Simulation summary

wurtzite AlN [P63mc], -2% biaxial strain in the (0001) plane
functional: GGA-PBEsol
static dielectric constant: 8
expt.: unstrained AlN (P63mc): static permittivity 8.8 (at 10 GHz)

Mg2 O3 Zn1 [P-3m1, trigonal]
functional: r²SCAN
static dielectric constant: 14

C1 Li1 [Immm, orthorhombic], (010) biaxial strain, ε = +1%
functional: GGA-PBEsol
static dielectric constant: 6

cristobalite-type boron arsenate, (110)-plane biaxial strain: +1.5%, cell clamped out of plane
functional: GGA-PBEsol
static dielectric constant: 6

S2 Se1 Te1 Zn4 [Pmm2, orthorhombic], (010) biaxial strain, ε = -2%
functional: GGA-PBEsol
remark: doubtful
static dielectric constant: 10

Ca1 Ge1 Mg1 [F-43m, cubic], (111)-plane biaxial strain: -3%, cell clamped out of plane
functional: GGA-PBEsol
remark: doubtful
static dielectric constant: 17

Mg1 O3 Zn2 [Imm2, orthorhombic], (001) biaxial strain, ε = +1%
functional: GGA-PBE
static dielectric constant: 9

gallium mononitride (GaN)
functional: GGA-PBE
static dielectric constant: 11
expt.: static permittivity 8.9 (wurtzite)

ordered Al1.5Ga0.5O3 [R3, rhombohedral]
functional: GGA-PBEsol
static dielectric constant: 11

half-Heusler TaFeSb, (001) biaxial strain, ε = -1%
functional: GGA-PBEsol
static dielectric constant: 35

tetragonal BaO2 [I4/mmm], +5.4% shear strain between [001] and [100]
functional: GGA-PBE
static dielectric constant: 19
expt.: unstrained BaO2 (I4/mmm): static permittivity 10.7 (298 K, at 2 MHz)

MgCrO4 [I41/amd]
functional: GGA-PBEsol
static dielectric constant: 23

vacancy-ordered double perovskite cesium hexachlorostannate(IV) [Fm-3m, cubic]
functional: r²SCAN
static dielectric constant: 5

Ca1 Cd2 P2 [P-3m1, trigonal], P = 3 GPa
functional: GGA-PBEsol
remark: doubtful
static dielectric constant: 20

rutile-type silicon(IV) oxide, P = 9 GPa
functional: GGA-PBE
static dielectric constant: 10
expt.: SiO2 (amorphous, silica glass) at ambient pressure: static permittivity 3.8 (298 K)

w-boron nitride [P6_3mc, hexagonal], (11-20) biaxial strain, ε = -0.8%
functional: GGA-PBEsol
static dielectric constant: 7
expt.: unstrained BN (cubic): static permittivity 7.1 (polycrystal, 298 K, hot-pressed compact of crystallites, infrared reflectivity oscillator analysis)

MgZnO2 [R3m], +1.5% biaxial strain in the (0001) plane, other dimensions held
functional: GGA-PBE
static dielectric constant: 8

rutile ZnF2 [P42/mnm], -3% uniaxial strain along [001]
functional: GGA-PBE
static dielectric constant: 8

dimagnesium silicate (Mg2SiO4) [Fd-3m, cubic], uniaxially strained by -1.6% along [110]
functional: GGA-PBEsol
static dielectric constant: 8
expt.: unstrained Mg2SiO4 (forsterite, Pnma): static permittivity 6.2 (298 K)

O6 Si2 Sn1 [C2/c, monoclinic], (100) biaxial strain, ε = -0.5%
functional: GGA-PBEsol
static dielectric constant: 7

matlockite-type BaFI [P4/nmm], -2.25% uniaxial strain along [110]
functional: GGA-PBE
static dielectric constant: 9
expt.: unstrained BaFI (P4/nmm): static permittivity 8.8

antifluorite sodium monoxide, uniaxially strained by -2.4% along [111]
functional: GGA-PBE
static dielectric constant: 7
expt.: unstrained Na2O (Fm-3m): static permittivity 15 (at 450 MHz)

Be3 O4 Zn1 [Amm2, orthorhombic]
functional: GGA-PBE
static dielectric constant: 9

Mg1 O6 Sr1 Ti2 [P4mm, tetragonal]
functional: GGA-PBEsol
static dielectric constant: 24